First-principles data

| formula | space group | method | bulk modulus [GPa] | measured |
|---|---|---|---|---|
| Co6PtAl | R-3m | r2SCAN meta-GGA | 191 | - |
| cubic double perovskite Ba₂ZnUO₆ | - | r2SCAN meta-GGA | 122 | - |
| cobalt palladium selenide CoPd₂Se₂ | Ibam | DFT (PBEsol) | 143 | - |
| zinc-blende CoO | - | r2SCAN meta-GGA | 147 | CoO (Fm-3m): bulk modulus = 190.5 GPa (298 K) |
| magnesium mercury telluride MgHgTe₂ | I4̄2d | r2SCAN+rVV10 | 41 | - |
| Fe₇(BF₄)F₂₀ | P1 | r2SCAN+U | 25 | - |
| ScZrTa3Os5 | R3m | r2SCAN meta-GGA | 264 | - |
| Sc₃In₃N₂O₂F₂₀ | P1̄ | r2SCAN meta-GGA | 38 | - |
| calcite-type SrCO₃ | - | r2SCAN meta-GGA | 69 | SrCO3 (Pnma): bulk modulus = 62 GPa (powder, high-pressure X-ray diffraction) |
| strontium copper gallium nitride SrCuGaN₂ | P3m1 | r2SCAN meta-GGA | 120 | - |
| Gd2Nb2O7 | Fd-3m | r2SCAN meta-GGA | 190 | - |
| aluminum vanadium oxide AlVO₃ | C2/c | r2SCAN+U | 195 | - |
| intermetallic FeRu₄Al₃ | P4/mmm | r2SCAN meta-GGA | 225 | - |
| CsNa₂YAl₂V₈Si₁₄O₄₆ | P1 | r2SCAN+U+rVV10 | 24 | - |
| Sc₂TaNiOs₄B₂ | P4/mbm | r2SCAN meta-GGA | 253 | - |
| BaIrO4 | P-1 | r2SCAN meta-GGA | 66 | - |
| intermetallic Fe₆CoPt | Pm3̄ | r2SCAN meta-GGA | 194 | - |
| MnPt | P4/mmm | r2SCAN meta-GGA | 181 | - |
| Fe3O3(PO4)·3H2O | P1 | r2SCAN+U+rVV10 | 62 | - |
| intermetallic VCrAl | I4mm | r2SCAN meta-GGA | 120 | - |
| half-Heusler YPtBi | - | r2SCAN+rVV10 | 101 | - |
| intermetallic Co₅Ni | P6̄2m | r2SCAN meta-GGA | 229 | - |
| niobium chromium gallium nitride Nb₆CrGa₃N₂ | R32 | r2SCAN meta-GGA | 205 | - |
| lithium beryllium oxide Li₂BeO₂ | P4₂/nmc | r2SCAN meta-GGA | 117 | - |
| AsSe₂ | P2₁ | r2SCAN+rVV10 | 18 | - |
| zirconium silver boride Zr₂AgB₃ | R3̄m | r2SCAN meta-GGA | 163 | - |
| NiSO₃·5H₂O | P1 | r2SCAN+rVV10 | 36 | - |
| intermetallic NiBe₂ | P6₃/mmc | r2SCAN meta-GGA | 173 | - |
| Ce4Os3 | C2/m | r2SCAN meta-GGA | 106 | - |
| magnesium manganese oxide MgMn₆O₁₂ | Cc | r2SCAN+U | 127 | - |
| intermetallic La₃Pt₂CuAu₃ | P6̄2m | r2SCAN meta-GGA | 99 | - |
| YVSi | Pnma | r2SCAN meta-GGA | 94 | - |